First-principles data

Experiment gives ZrO2 (Fm-3m) a band gap of 5.8 eV (cubic fluorite, indirect). Calculations on c-ZrO<sub>2</sub> with GW (G0W0 from PBE) yield a calculated energy gap of 4.81 eV.
In experiments on Cd0.5Zn0.5S0.5Se0.5 (wurtzite, P63mc), the band gap is 2.45 eV (film, 300 K, optical transmission). Calculations on CdZnSSe (space group P63mc) with PBEsol yield a calculated energy gap of 1.09 eV.
Experiment gives unstrained CeN (Fm-3m) a band gap of 0 eV (a metal, no gap). With r²SCAN, we obtain for rock-salt CeN (+1% biaxial strain in the (111) plane) a calculated energy gap of 0.00 eV.
Calculations on Mo<sub>10</sub>B<sub>4</sub>AsP (space group I422) (+2% uniaxial strain along [100], other dimensions held) with LDA yield a calculated energy gap of 0.00 eV.
With HSE06, we obtain for LaSH (space group P-6m2) (at 6 GPa) a calculated energy gap of 2.82 eV.
Calculations on the W-Mo-Au-Al compound WMoAuAl<sub>5</sub> (space group Pmm2) with r2SCAN-L yield a calculated energy gap of 0.00 eV.
With r2SCAN+D3(BJ), we obtain for CGa<sub>4</sub>Cl<sub>6</sub>O (space group R3m) a calculated energy gap of 2.95 eV.
Calculations on Ir3Sn7 (space group Im-3m) with r²SCAN yield a calculated energy gap of 0.00 eV.